Calculated properties

Compound, Symmetry, Case, Functional, Remark, Result, expt.
palladium monogermanide (PdGe), No. 198, on the lattice of NiGe, LDA, -, calculated band gap 0.00 eV, -
niobium metal (Nb), No. 70, "+1.5% biaxial strain in the (010) plane, other dimensions held", GFN1-xTB (tight binding), doubtful: it relaxed to a cell whose proportions differ from the given one's by over 8%, lowest optical phonon at the zone centre (negative if imaginary) 36.44 cm⁻¹, -
KO2Sc, No. 194, -, PBEsol, -, lowest optical phonon at the zone centre (negative if imaginary) 75.91 cm⁻¹; mean electronic relative permittivity 3.929; long-wavelength refractive index (mean over directions) 1.982; birefringence (extraordinary less ordinary index) -0.177, -
BiMnRh, No. 216, -, r2SCAN, -, density of states within about 0.4 eV of the Fermi level 0.637 states/eV per atom; spin polarisation near the Fermi level 0.52 %; highest zone-centre vibration of the computed cell 178.6 cm⁻¹; largest spin moment on one atom 4.152 μB, -
Zr3Te2, I4/mmm, -, HSE06+D3(BJ), -, density of states within about 0.4 eV of the Fermi level 0.398 states/eV per atom, -
Bi4O4Se3, No. 38, -, r2SCAN, -, lattice constant a 8.379 Å; lattice constant b 3.923 Å; lattice constant c 13.28 Å; density 8.649 g/cm³; mean distance to the nearest neighbour 2.410 Å, -
Nb5W3, No. 123, -, PBEsol, -, lowest optical phonon at the zone centre (negative if imaginary) 48.28 cm⁻¹; resistivity from phonons at 300 K (in the basal plane) 6.933 μΩ cm; resistivity from phonons at 300 K (along c) 10.61 μΩ cm; electron-phonon coupling constant λ 0.462; electrons' mean free path at 300 K 9.427 nm, -
Pt5Ag, P4/mmm, -, PET-OMat-S (machine-learned potential), without LO-TO splitting, top optical phonon 179 cm-1, -
NbO6Pb2Ti, No. 123, -, HSE06, without LO-TO splitting, top optical phonon 610 cm-1, -
Ge3PtSr, No. 107, +1.2% uniaxial strain along [001], r2SCAN, -, lowest optical phonon at the zone centre (negative if imaginary) 92.71 cm⁻¹, -
AlGaIn2P4, No. 38, -, PBEsol, without LO-TO splitting, top optical phonon 416 cm-1, -
BiRbSe2, No. 166, -, PBEsol, -, static permittivity 29.9, -
Al3NbTi2, No. 65, -, HSE06, -, density of states within about 0.2 eV of the Fermi level 0.498 states/eV per atom, -
Cl4O4ScV3, No. 42, -, HSE12, -, largest spin moment on one atom 1.665 μB, -
ordered Si1.5Ge0.5C, No. 119, +1.5% biaxial strain in the (100) plane, r2SCAN, -, "density of states within about 0.2 eV of the Fermi level 0.158 states/eV per atom; Drude plasma energy (mean over directions) 3.957 eV; resistivity times mean free path, ρλ (mean over directions) 25.02 10⁻¹⁶ Ω m²; energy relative to the unstrained cell 4.697 meV/atom; mean in-plane stress, positive in tension 4.171 GPa", -
Be4Si3CN8, C2, "-3.6% uniaxial strain along [001], other dimensions held", r2SCAN, without LO-TO splitting, top optical phonon 1099 cm-1, -
Zr4V2C3, P31m, on the lattice of Nb4V2C3, PBEsol, -, resistivity from phonons at 300 K (in the basal plane) 58.95 μΩ cm; resistivity from phonons at 300 K (along c) 64.54 μΩ cm; electron-phonon coupling constant λ 0.424; electrons' mean free path at 300 K 3.023 nm, -
C2HfNb, No. 187, -, r2SCAN, -, "density of states within about 0.2 eV of the Fermi level 0.262 states/eV per atom; mean Fermi velocity 6.401 10⁵ m/s; Drude plasma energy (mean over directions) 4.645 eV; Drude plasma energy (in the basal plane) 3.426 eV; Drude plasma energy (along c) 6.423 eV; resistivity times mean free path, ρλ (mean over directions) 15.55 10⁻¹⁶ Ω m²", -
Rh6SnW, No. 123, -, LAK, -, density of states within about 0.2 eV of the Fermi level 0.563 states/eV per atom, -
BaNa2O4Sn, No. 121, -, r2SCAN, -, mean electronic relative permittivity 3.269; long-wavelength refractive index (mean over directions) 1.808; birefringence (extraordinary less ordinary index) 0.015, -
VPt2Al, Fm-3m, on the lattice of VNi2Al, rSCAN, -, net moment 0.62 μB/atom, -
KMnF2Cl2, P4/mmm, -, PBEsol, -, net moment 0.67 μB/atom, -
As2In6PSb3, No. 12, -, HISS, -, density of states within about 0.4 eV of the Fermi level 0.372 states/eV per atom; energy of mixing from In2AsSb and In2PSb in the R-3m structure 0.719 meV/atom, -
AuCs2I, No. 160, -, PET-MAD-S 1.6 (machine-learned potential), without LO-TO splitting, top optical phonon 69 cm-1, -
As3In4N, No. 160, -2.4% biaxial strain in the (0001) plane, PET-OMat-S (machine-learned potential), -, "energy relative to the unstrained cell 10.37 meV/atom; mean in-plane stress, positive in tension -2.674 GPa", -
gamma-NOTa, -, -2.4% biaxial strain in the (001) plane, HSE06, -, calculated band gap 3.41 eV, "unstrained NOTa (C2/m): optical gap 2.15 eV (roughly, at an unstated temperature)"
Cu3GeN, No. 221, -, PET-MAD-S 1.6 (machine-learned potential), -, volume 12.1 Å³/atom, -
MgB2C2, Pnnm, -, PBEsol, without LO-TO splitting, top optical phonon 1155 cm-1, -
Ba2Mg2O2SeTe, No. 156, -, PBEsol, without LO-TO splitting, top optical phonon 620 cm-1, -
ordered Cd0.75Hg0.25Se, No. 160, -, r2SCAN, -, lowest optical phonon at the zone centre (negative if imaginary) 20.64 cm⁻¹, -
GaB3As3Bi, P3m1, -, PBEsol, -, elastic constant C44 60.02 GPa; Poisson's ratio (Hill average) 0.211; longitudinal speed of sound in a polycrystal 5.431 km/s; transverse speed of sound in a polycrystal 3.286 km/s; elastic Debye temperature 418.2 K, -
AlAu2F6Na, No. 148, -, HSE06, -, energy of formation -2.17 eV/atom, -